Computed values

Calculations on gamma′-tetracobalt nitride (under 8 GPa pressure) with WC yield a density of states within about 0.2 eV of the Fermi level of 1.321 states/eV per atom, a spin polarisation near the Fermi level of -77.78 % and a largest spin moment on one atom of 1.890 μB. As measured, Co4N (Pm-3m) has an ordered moment of 1.48 μB (film, for Co, 300 K, XMCD). Calculations on Al5NAs3Sb (Cm) with v2-sregTM yield a density of states within about 0.2 eV of the Fermi level of 0.051 states/eV per atom. Calculations on TiGa₂ (Cmmm, No. 65) (+2.4% strain along the [010] axis, no transverse cell relaxation) with r2SCAN yield a density of states within about 0.2 eV of the Fermi level of 0.415 states/eV per atom, an energy relative to the unstrained cell of 4.581 meV/atom and a uniaxial stress, positive in tension of 4.438 GPa. With HSEsol, we obtain for ScAu6Bi (P4/mmm) a density of states within about 0.2 eV of the Fermi level of 0.332 states/eV per atom. Calculations on ZrNbMn₂ (P4/mmm, No. 123) with r2SCAN yield a density of states within about 0.2 eV of the Fermi level of 1.098 states/eV per atom, a spin polarisation near the Fermi level of -32.72 % and a largest spin moment on one atom of 2.769 μB. With AM05, we obtain for Ti₃NiTe₆ (R3̄, No. 148) a density of states within about 0.2 eV of the Fermi level of 0.632 states/eV per atom. Calculations on InSbSe₂ (C2/c, No. 15) with PBEsol yield a density of states within about 0.2 eV of the Fermi level of 0.212 states/eV per atom. With r2SCAN, we obtain for ScPd₂Al₃ (P6/mmm, No. 191) a density of states within about 0.2 eV of the Fermi level of 0.404 states/eV per atom, a shear modulus (Hill average) of 73.02 GPa, a Young's modulus (Hill average) of 184.2 GPa, an elastic constant C11 of 207.6 GPa, an elastic constant C12 of 75.09 GPa and an elastic constant C13 of 79.45 GPa. With PBEsol, we obtain for Ag₆ZnGa (P6̄m2, No. 187) a density of states within about 0.2 eV of the Fermi level of 0.311 states/eV per atom. Calculations on B2 PdAl (Pm3̄m, No. 221) (+1% strain applied along the [111] axis) with r2SCAN+rVV10 yield a density of states within about 0.2 eV of the Fermi level of 0.298 states/eV per atom, a mean Fermi velocity of 10.98 10⁵ m/s, an energy relative to the unstrained cell of 1.039 meV/atom and a uniaxial stress, positive in tension of 2.424 GPa. Calculations on FeCoSi (P63/mmc) with WC yield a density of states within about 0.2 eV of the Fermi level of 1.057 states/eV per atom, a spin polarisation near the Fermi level of -37.34 % and a largest spin moment on one atom of 1.727 μB. Calculations on Y3Pd3CdPb2 (Amm2) with r2SCAN yield a density of states within about 0.2 eV of the Fermi level of 0.539 states/eV per atom. Calculations on La₂HfRh₄Ge₃ (P4̄m2, No. 115) with PBEsol yield a density of states within about 0.2 eV of the Fermi level of 0.510 states/eV per atom. With r2SCAN, we obtain for Zr₆AlSnC₂ (Fm3̄m, No. 225) (keeping the Ti₆AlSnC₂ lattice) a density of states within about 0.2 eV of the Fermi level of 0.349 states/eV per atom. With LDA, we obtain for Pd5Cu (Cmmm) (-0.75% biaxial strain in the (001) plane) a density of states within about 0.2 eV of the Fermi level of 1.431 states/eV per atom. With PBEsol, we obtain for Ru₂Ta₂C₃ (C2/m, No. 12) a density of states within about 0.2 eV of the Fermi level of 0.350 states/eV per atom, a shear modulus (Hill average) of 124.6 GPa, a Young's modulus (Hill average) of 321.9 GPa, a Poisson's ratio (Hill average) of 0.292, a longitudinal speed of sound in a polycrystal of 5.879 km/s and a transverse speed of sound in a polycrystal of 3.186 km/s. Calculations on WCu₅ (P6̄2m, No. 189) with LDA yield a density of states within about 0.2 eV of the Fermi level of 0.399 states/eV per atom. Calculations on W₂Mo (Cmcm, No. 63) with r2SCAN+SOC yield a density of states within about 0.2 eV of the Fermi level of 0.431 states/eV per atom. Calculations on PtNi4Zn (Cmmm) (no spin) with PBEsol yield a density of states within about 0.2 eV of the Fermi level of 1.672 states/eV per atom and an energy relative to the ferromagnetic start of 13.64 meV per Ni atom. With r2SCAN, we obtain for double perovskite Ba₂CuOsO₆ (-4.5% equibiaxial strain in (001), other strain components zero) a density of states within about 0.2 eV of the Fermi level of 0.566 states/eV per atom, a spin polarisation near the Fermi level of 62.74 % and a largest spin moment on one atom of 1.060 μB. Calculations on ZrSnPtSe6 (P3m1) (+3% biaxial strain in the (0001) plane) with LDA (VWN) yield a density of states within about 0.2 eV of the Fermi level of 0.145 states/eV per atom. With PBEsol, we obtain for CrV₂ZnN (P4/mmm, No. 123) a density of states within about 0.2 eV of the Fermi level of 1.198 states/eV per atom, a spin polarisation near the Fermi level of -5.44 %, a shear modulus (Hill average) of 67.30 GPa, a Young's modulus (Hill average) of 184.0 GPa, an elastic constant C11 of 362.7 GPa and an elastic constant C12 of 173.5 GPa. With AM05, we obtain for TaWC₂ (Imm2, No. 44) a density of states within about 0.2 eV of the Fermi level of 0.628 states/eV per atom. Calculations on Co₃Ni (P6̄m2, No. 187) (under 16 GPa pressure) with TPSS yield a density of states within about 0.2 eV of the Fermi level of 0.855 states/eV per atom, a mean Fermi velocity of 3.290 10⁵ m/s, a spin polarisation near the Fermi level of -67.85 % and a largest spin moment on one atom of 1.687 μB.